Computed values

tetragonal MnMgTe2 in P-4m2, temperature: 300 | HSE06 (remark: without scattering by spins) | lattice thermal conductivity (LTC) along the highest-LTC direction, HSE06-BTE, 300 K: 12.80 W m-1 K-1 | average isotopically pure lattice thermal conductivity at 300 K (BTE, HSE06): 12.49 W m-1 K-1 | κ_ph(300 K) along a from HSE06 Boltzmann transport calculations: 11.80 W m-1 K-1 | phononic thermal conductivity κ_ph parallel to the crystallographic b axis at 300 K from the BTE at the HSE06 level: 11.80 W m-1 K-1 | BTE-predicted c-direction phonon thermal conductivity κ_ph at 300 K in HSE06: 12.80 W m-1 K-1
tetragonal Ir2Nb in I4_1/amd | r²SCAN | volume per atom: 15.2 Å^3/atom
H-neodymium orthoborate | r²SCAN (remark: 4f moments left out) | total magnetic moment per atom: 0.00 Bohr magnetons per atom
CaFe2O4-type strontium indate, temperature: 300 | Boltzmann equation in PET-MAD, on a structure that the potential relaxed and DFT didn't | relative weight of the Wigner coherence term in κ_lat at 300 K (BTE with an ML interatomic potential): 7.03 % | 4-phonon scattering normalised by total scattering for heat-transporting modes at 300 K (phonon Boltzmann equation, MLFF): 3.2 % | mean free path above which phonons carry half of the heat at 300 K (Boltzmann transport, machine-learned potential): 28.8 nm | κ_L along a at 300 K (MLIP, BTE): 5.35 W m-1 K-1 | lattice contribution to the thermal conductivity along b at 300 K (Boltzmann transport, ML interatomic potential): 11.25 W m-1 K-1 | c-axis phonon thermal conductivity κ_ph at T = 300 K (Boltzmann transport equation, MLFF): 5.18 W m-1 K-1
orthorhombic GaLa3O6 in Cmc2_1 | r²SCAN | r2SCAN electronic dielectric constant: 4.02
hexagonal ZnCu3 in P-6m2 | r²SCAN | mass density: 8.89 g/cc | decomposition energy (negative if stable): 51 meV/atom | cohesion energy: 3.31 eV/atom | D(E_F): 0.31 per eV per atom
monoclinic BiSrO3 in P2_1/c | r2SCANh | formation energy per atom: -1.96 eV/atom
kesterite-type ZnAg2GeS4 | derived from AMSET without the carriers' screening of phonons (r2SCAN's bands fitted to HSE06's, with spin-orbit coupling), and from the phonons' Boltzmann equation (r2SCAN) | peak n-type ZT at 600 K with the lattice thermal conductivity scaled from 300 K: 0.51
zircon-type hafnium orthosilicate | Boltzmann equation in r2SCAN | Wigner coherence term as a fraction of the total lattice thermal conductivity at 300 K (r2SCAN, Boltzmann transport): 1.60 % | r2SCAN Boltzmann-transport lattice thermal conductivity anisotropy (highest/lowest direction) at 300 K: 1.15 | lowest principal lattice thermal conductivity at 300 K from the phonon Boltzmann equation with r2SCAN force constants: 19.37 W m-1 K-1 | mean relative spectral width of the phonon modes at 300 K from Boltzmann transport theory at the r²SCAN level: 1.00 % | mean κ_lat at T = 300 K obtained by solving the phonon Boltzmann equation with r2SCAN force constants: 20.32 W m-1 K-1 | average lattice thermal conductivity at 300 K for a grain size of 20 nm (r2SCAN): 5.98 W m-1 K-1 [experiment: thermal conductivity 11 W/(m K) (polycrystal, 295 K)]
monoclinic ZnAg2SiSeS3 in Cm | r2SCAN+rVV10 | mass density: 4.74 g/cc | decomposition energy (negative if stable): 48 meV/atom | cohesion energy: 3.63 eV/atom
4H-CdTe in P63mc | r²SCAN | formation energy per atom: -0.57 eV/atom [experiment: CdTe (F-43m): formation enthalpy -0.528 eV/atom (293 K)]
NiAsO3 in P-31m | r2SCAN+U, Reuss's bound at 300 K | r2SCAN+U Reuss bulk modulus B_R at 300 K: 96.9 GPa